formula & space group & system & experiment & method & remark & result \\
\hline
Li$_4$ZnCd$_3$As$_4$ & P$\bar{4}$3m, #215 & - & - & PET-OMAD-S (machine-learned potential) & - & atomic volume 19 A^3/atom \\
W$_3$MoS$_2$Se$_6$ & Pm, #6 & bismuth at the selenium position (BiSe) (site 5 of 6), substituted fraction x = 1/12 & - & DFT-PBE & doubtful: the moment doesn't fit the electron count, so bands are partly filled on this k-mesh & total spin magnetic moment of the cell 0.750 μ_B; largest local spin magnetic moment μ$_{spin}$ 0.188 μ_B \\
Na$_2$MgSe$_2$ & P$\bar{4}$m2, #115 & - & - & MACE-MPA-0 (machine-learned potential) & - & atomic volume 29 A^3/atom \\
2H-SnS2 & P-3m1 & sheet, 3 layers & - & PBEsol+D3(BJ) & - & harmonic mean of the directional hole effective masses 1.989 m₀ \\
W2Mo3 & C2/m & - & - & EAM (force field) & - & atomic volume 16 A^3/atom \\
Mg2SSe & P-4m2 & - & - & r²SCAN+rVV10 & - & calculated largest energy gap near the Fermi level 3.402 eV; calculated electronic gap between occupied and empty levels 3.402 eV \\
Ge$_3$Si & P3m1, #156 & phosphorus at the germanium position (PGe) (site 5 of 6), substituted fraction x = 1/24 & - & DFT-PBEsol & - & a-axis length 3.969 Å; c lattice constant 12.92 Å; average distance from the dopant site to its 4 nearest neighbors 2.400 Å; volume change per atom -0.471 % \\
TiMoAl$_6$ & C2/m, #12 & neutral nitrogen in an interstitial position (N$_\text{i}$), calculated in a cell of 24 atoms & - & DFT (r2SCAN) & - & mean density of states in a window of roughly ±0.4 eV centred on E$_F$ 0.314 states/eV per atom \\
Ga$_4$AsPSb$_2$ & Pm, #6 & - & - & DFT-PBE & - & atomic volume 26 A^3/atom \\
WS$_2$ & - & neutral sulfur vacancy defect (VS) in a sheet, calculated in a cell of 36 atoms & - & hybrid DFT (HSE06) & - & electron affinity (EA) 4.1 eV \\
rutile TiO2 & P42/mnm & (100) surface, 11.6 Å film & TiO2 (rutile, P42/mnm): electron affinity = 4 eV & DFT-PBE & - & electron affinity (EA) 5.6 eV \\
CuMnSb & I$\bar{4}$m2, #119 & neutral manganese-on-antimony antisite defect (MnSb), calculated in a cell of 24 atoms & - & DFT-PBEsol & - & mean outward displacement of first-shell atoms from the defect site -0.029 Å; maximum host-atom displacement 0.122 Å \\
HfReSi & P$\bar{6}$2m, #189 & gallium at the silicon position (GaSi) (9-fold site), 11.1% Ga-doped & - & DFT (r2SCAN) & - & a-axis length 6.955 Å; c lattice constant 3.375 Å; average distance from the dopant site to its 9 nearest neighbors 2.707 Å; volume change per atom 0.514 % \\
HgZn$_2$S$_3$ & P6$_3$mc, #186 & neutral mercury-on-sulfur antisite defect (HgS) (next to 4 Zn), 36-atom host supercell, chemical potentials taken from the elemental phases & - & DFT-PBE & - & formation enthalpy 4.0 eV \\
Ba$_2$Sr$_2$HfZr$_3$O$_{12}$ & P4mm, #99 & - & - & DFT-PBEsol & - & m$_e$* 0.48 m₀ \\
CaMgSi & Pnma & (001) surface, 12.4 Å film & bulk CaMgSi (Pnma): band gap = 0.26 eV (photoemission) & hybrid DFT (HSE06) & doubtful: the step to a band edge, which was taken from another method's bands, may not hold here & calculated band-gap energy 0.5 eV \\
InGa$_3$O$_6$ & R3, #146 & - & - & DFT (r2SCAN) & - & atomic volume 10 A^3/atom \\
Ge$_2$SSe & P2$_1$/m, #11 & sheet, layer count 3 & - & DFT (LDA) & - & electron affinity (EA) 3.9 eV \\
rock-salt LiBr & Fm$\bar{3}$m, #225 & tellurium at the bromine position (TeBr), substituted fraction x = 1/16 & - & DFT-PBE & - & total spin magnetic moment of the cell 1 μ_B; largest local spin magnetic moment μ$_{spin}$ 0.299 μ_B \\
WN & P6$_3$/mmc, #194 & bismuth at the tungsten position (BiW) (site 1 of 2), 25% Bi-doped & - & DFT-PBEsol & - & mean density of states in a window of roughly ±0.4 eV centred on E$_F$ 0.352 states/eV per atom \\
InGaO$_2$ & R3m, #160 & sheet, layer count 2 & - & PBE+D3(BJ) & doubtful & ionization energy 5.7 eV \\
1T-CrTe$_2$ & - & - & a = 3.79, c = 6.1 Å (1T, quoted from earlier experiment) & rev-vdW-DF2 & - & a-axis length 3.796 Å; c lattice constant 6.058 Å; crystal density 6.748 g cm⁻³; average nearest-neighbor distance ⟨d$_{NN}$⟩ 2.683 Å; mean spacing of neighbouring layers 6.059 Å \\
ε-Ag3Sn & Pmmn & (100) surface, 7.3 Å film & - & DFT-PBE & - & mean density of states in a window of roughly ±0.2 eV centred on E$_F$ 0.324 states/eV per atom \\
R8 Ge (11$\bar{2}$0) & R$\bar{3}$, #148 & H-capped slab of thickness 12.5 Å & - & DFT (LDA) & - & electron affinity (EA) 4.3 eV \\
wurtzite CdTe & P63mc & - & CdTe (F-43m): volume = 34.01 Å³/atom (diffraction) & DFT-PBEsol & - & atomic volume 34 A^3/atom \\
Heusler LuCu2In & Fm-3m & (110) surface, 7.0 Å film & - & PBE+D3(BJ) & doubtful: it includes the strain energy of another functional's geometry & specific surface energy 1.7 J/m^2 \\
ZrHfO$_4$ (001) & P2/c, #13 & 10.6 Å thin film & - & DFT-PBEsol & - & electron affinity (EA) 2.6 eV \\
Ag & Fm$\bar{3}$m, #225 & - & bulk modulus = 104 GPa (single crystal, 300 K, ultrasonic pulse-echo) & DFT (LDA) & - & compression modulus 138 GPa \\
VMoN$_2$ & P$\bar{3}$m1, #164 & neutral molybdenum vacancy defect (Va$_\text{Mo}$), 36-atom host supercell, chemical potentials taken from the elemental phases & - & DFT-PBEsol & - & formation enthalpy 1.9 eV \\
Al4P3As & Amm2 & Hg substituting for Al (next to 1 As and 3 P), 1 in 16 & - & DFT-PBE & doubtful & total spin magnetic moment of the cell 0.220 μ_B; largest local spin magnetic moment μ$_{spin}$ 0.034 μ_B \\
HgZnSe$_2$ (11$\bar{2}$0) & P3m1, #156 & 6.2 Å thin film & - & DFT-PBEsol & - & ionization energy 5.7 eV \\
MnP-type MoAs & Pnma & (100) surface, 6.1 Å film & - & DFT (r2SCAN) & - & mean density of states in a window of roughly ±0.2 eV centred on E$_F$ 0.719 states/eV per atom \\